We ran DFT (r2SCAN) on WP2 (C2/m) and found that its a-axis length is 8.480 Å, its unit-cell parameter b is 3.192 Å, its unit cell dimension c is 7.475 Å, its crystal density is 9.251 g/cc, its mean nearest-neighbour (NN) spacing is 2.384 Å and its conventional unit cell angle β is 119.3 degrees. Experiment gives WP2 (C2/m) a = 8.49, b = 3.162, c = 7.456 Å (alpha, monoclinic OsGe2-type, single crystal, single-crystal X-ray diffraction, on the paper's own axes) and a density of 9.3 g/cm³ (α).